We ran r²SCAN on rhombohedral BaGeF6 [R-3] (remark: without LO-TO splitting) and found that its highest optical phonon frequency at Γ is 623 cm-1.
When Heusler SnRu2Ti is calculated with LDA, the volume per atom is 15 A^3/atom.
When orthorhombic SeO2 [Pmc21] (ε_[010] = +1%, uniaxial) is calculated with rVV10 (remark: doubtful: it relaxed to a cell whose proportions differ from the given one's by over 8%), the volume per atom is 15 A^3/atom. Experimentally, unstrained SeO2 (P42/mbc) has a volume of 14.58 Å³/atom (139 K, diffraction).
When monoclinic ZrO2 [P21/c] (ε_[010] = -1.2%, uniaxial) is calculated with PBEsol, the lowest zone-centre optic mode frequency (negative when imaginary) is 86.35 cm-1, the lattice thermal conductivity at 300 K, averaged over x, y and z is 10.48 W/(m·K) and the mean phonon thermal conductivity κph at 300 K, excluding phonon-isotope scattering is 10.59 W/(m·K). In experiments on ZrO2 (monoclinic, P21/c), the thermal conductivity is 7.1 W/(m K) (ceramic, 298 K, undoped).
When Si [Ia-3] (-2.4% biaxial strain in the (001) plane) is calculated with B1WC, the volume per atom is 17 A^3/atom. When unstrained Si (Ia-3) is measured, the volume is 18.26 Å³/atom (diffraction).
When cubic Mn4TiSc [F-43m] is calculated with WC, the density of states N(E) averaged over approximately EF ± 0.2 eV is 1.315 states/eV per atom, the spin polarization around the Fermi energy is 26.40 % and the highest spin moment of any atom is 0.329 μB.
We ran r²SCAN on monoclinic HgZn2Se2Te [Cm] (sheared by +0.75% between the [100] and [010] axes) and found that its strain energy Es is 0.075 meV per atom and its stress in shear is 0.136 GPa.
We ran r²SCAN on tetragonal GaCo2Y3 [P4/mmm] (-1.5% isotropic strain within the (001) plane) (remark: doubtful) and found that its net magnetic moment μ is 0.2 μB per atom.
When Li2MgZnH6 [R3] (at 12 GPa) is calculated with r²SCAN, the ΔV/V0 is -17.29 %.
When tetragonal RuRhTa2 [P4/mmm] is calculated with HSE06 (remark: without LO-TO splitting), the highest optical phonon frequency at Γ is 175 cm-1.
When monoclinic CoBa3O6 [C2/m] is calculated with PBEsol, the volume per atom is 15 A^3/atom.
We ran PBEsol+SOC on cubic Co7Ge [Fm-3m] and found that its density of states N(E) averaged over approximately EF ± 0.2 eV is 1.355 states/eV per atom, its highest spin moment of any atom is 1.632 μB and its largest absolute orbital contribution to an atom's magnetic moment is 0.078 μB.